Q: What does r²SCAN give for HfVO4 in I-4m2 (on the lattice of TiVO4)?
A: The magnetic moment per atom is 0.17 μB/atom.

Task: estimate the WC result for elpasolite Rb₂KVF₆ (-1.2% uniaxial strain parallel to [111]).
Answer: magnetic moment per atom 0.20 μB/atom

Q: What does PBE give for MnSb in P63/mmc?
A: The magnetic moment per atom is 1.45 μB/atom.
Experimentally, it has a saturation moment per atom of 1.76 μB (NiAs type).

Q: What does PBE give for W₃Mn in R3̄m, No. 166 (using the W₃Re cell parameters)?
A: The magnetic moment per atom is 0.37 μB/atom.

Task: estimate the PBEsol result for FeMn₃Zn₄ in P4/mmm, No. 123 (+2% biaxial strain parallel to (001)).
Answer: magnetic moment per atom 1.33 μB/atom

Task: estimate the r²SCAN result for InFeO₂ in Fddd, No. 70.
Answer: magnetic moment per atom 0.00 μB/atom

Q: What does PBEsol give for BiTiAl₂O₆ in R3, No. 146?
A: The magnetic moment per atom is 0.10 μB/atom.

Task: estimate the PBE result for W₂CoAsP₂ in C2/m, No. 12.
Answer: magnetic moment per atom 0.00 μB/atom

Q: What does PBE give for Mg₄Mn₁₂CdGa₁₂ in I4̄3m, No. 217?
A: The magnetic moment per atom is 1.27 μB/atom.

Q: What does LDA+U give for BaFe2P2O8 in P-1 (+2.4% uniaxial strain along [010], other dimensions held)?
A: The magnetic moment per atom is 0.62 μB/atom.

Q: What does PBEsol give for AuPdNi₂ in I4̄m2, No. 119?
A: The magnetic moment per atom is 0.35 μB/atom.

Task: estimate the PBE+U result for ScBi2FeO6 in R3 (+2% biaxial strain in the (0001) plane, other dimensions held).
Answer: magnetic moment per atom 0.50 μB/atom

Q: What does LDA give for thortveitite-type Mn₂P₂O₇ (+1% biaxial strain parallel to (100))?
A: The magnetic moment per atom is 0.91 μB/atom.

Task: estimate the PBEsol result for MnFePd₃Pt₃ in Amm2, No. 38.
Answer: magnetic moment per atom 1.09 μB/atom

Task: estimate the r²SCAN result for an ultrathin sheet of Zn₃CoBr₈.
Answer: magnetic moment per atom 0.25 μB/atom

Q: What does r²SCAN give for perovskite InCrO₃ (remark: not the ground state)?
A: The magnetic moment per atom is 0.60 μB/atom.

Task: estimate the rev-vdW-DF2 result for VMoTe₄ in P6̄m2, No. 187.
Answer: magnetic moment per atom 0.14 μB/atom

Q: What does LDA give for L10 NiFe in P4/mmm (at 15 GPa)?
A: The magnetic moment per atom is 1.37 μB/atom.
In experiments on NiFe (alloy, Fm-3m) at ambient pressure, the saturation moment per atom is 1.64 μB (magnetic induction).

Q: What does LDA give for PbMnS₃ in P6₃mc, No. 186?
A: The magnetic moment per atom is 0.58 μB/atom.

Task: estimate the PBEsol result for an ultrathin sheet of VSe₂ (remark: doubtful).
Answer: magnetic moment per atom 0.18 μB/atom

Q: What does WC give for Mn4N in Pm-3m (remark: doubtful)?
A: The magnetic moment per atom is 0.32 μB/atom.
In experiments on it, the saturation moment per atom is 0.2 μB (0 K).

Q: What does PBEsol give for V₂S₅ in Cmmm, No. 65 (relaxed from Cmmm)?
A: The magnetic moment per atom is 0.12 μB/atom.

Task: estimate the r²SCAN result for WVO₄ in P2₁/c, No. 14 (ferromagnetic (001) sheets with alternating magnetization).
Answer: magnetic moment per atom 0.00 μB/atom

Q: What does PBE+U give for V2SO6 in P42/mnm?
A: The magnetic moment per atom is 0.22 μB/atom.